[GW (G0W0 from r2SCAN)] AuCl₃ (P2₁/c, no. 14), -1.5% uniaxial strain along [100]: calculated band gap = 3.56 eV
[GW (G0W0 from PBE)] MgHF (Pmn2₁, no. 31): calculated band gap = 7.76 eV
[PBEsol] Nb₃IrNi₃Si₅ (R3m, no. 160): calculated band gap = 0.00 eV
[HSE06] Na₂LiSbS₄ (C2, no. 5) (remark: doubtful: the cells may differ in a second way, such as a distortion that only some of them made, so their differences needn't come from the stated change): calculated band gap = 2.23 eV
[TASK] MgAg₂GeTe₄ (I4̄2m, no. 121): calculated band gap = 0.82 eV
[r2SCAN] Fe₅Te₄ (I4/m, no. 87): calculated band gap = 0.00 eV
[LDA] LiAu₂F₄ (Fd3̄m, no. 227): calculated band gap = 0.00 eV
[DD-r2SCANH] C10H20MgO12 (P-1), at 0.5 GPa: calculated band gap = 6.13 eV
[HSE12s] BaCu₂Se₄ (I4₁/a, no. 88): calculated band gap = 0.00 eV
[PBE0] monoclinic Ba₂BiTaO₆: calculated band gap = 4.25 eV [experiment: Ba2BiTaO6 (R-3): band gap = 3.2 eV (film, 40 nm, optical absorption)]
[PBEsol] Cu2InGa4 (C2/m), +3% biaxial strain in the (100) plane, other dimensions held: calculated band gap = 0.00 eV
[N12-SX] Cd₃Pb₂Se₅ (Imm2, no. 44): calculated band gap = 1.95 eV
[PBEsol+DMFT] Ag₂CuInS₄ (Aem2, no. 39): calculated band gap = 0.00 eV
[HSE06] NbNi3Si2 (C2/m): calculated band gap = 0.00 eV
[HSE06] B11 TiAg, +0.8% uniaxial strain along [110]: calculated band gap = 0.00 eV
[GFN1-xTB (tight binding)] CSi₅ (R32, no. 155): calculated band gap = 0.35 eV
[HSE06+D3] SeO2 (Pmc21), +2% biaxial strain in the (010) plane: calculated band gap = 4.99 eV
[HSE06] Ti3CrCN (Amm2): calculated band gap = 0.00 eV
[HSE06] In₄P₂BiSb (Pmm2, no. 25), -1.5% uniaxial strain along [100], other dimensions held: calculated band gap = 0.00 eV
[PBEsol+DMFT] La₂CoNiCu₂Si₄ (P4mm, no. 99): calculated band gap = 0.00 eV
[r2SCAN-L] LiAg₂PCl₆ (R3, no. 146): calculated band gap = 3.13 eV
[sX-LDA] Ga2AlB2N5 (R3m), at 3 GPa: calculated band gap = 3.67 eV
[r2SCAN] LaRuGe₃ (I4mm, no. 107): calculated band gap = 0.00 eV
[HSE06] UReB₃ (P6₃/mmc, no. 194), +3.6% biaxial strain in the (0001) plane, other dimensions held: calculated band gap = 0.00 eV
[HSE06] Ba3SSe2 (Immm), +3% shear strain between [001] and [100]: calculated band gap = 2.87 eV
[LDA (VWN)] AuAgPd2In (R3m), on the lattice of AuAgCu2In: calculated band gap = 0.00 eV
[DD-RSH-CAM] RhTeBr (P3m1): calculated band gap = 1.45 eV
[RS-DDH] LaGeO₂Br (I4mm, no. 107): calculated band gap = 3.34 eV
[evGW0@PBEsol] Cu₃AuS₂ (R32, no. 155) (remark: doubtful: the step to a band edge, which was taken from another method's bands, may not hold here): calculated band gap = 1.53 eV
[HSE06] In₅Ga₃P₈ (C2/m, no. 12): calculated band gap = 0.00 eV
[SCAN+rVV10] Ta₃Nb₂MoC₆ (P3m1, no. 156): calculated band gap = 0.00 eV
[r2SCAN] HfTiGe₂O₈ (Imm2, no. 44): calculated band gap = 2.12 eV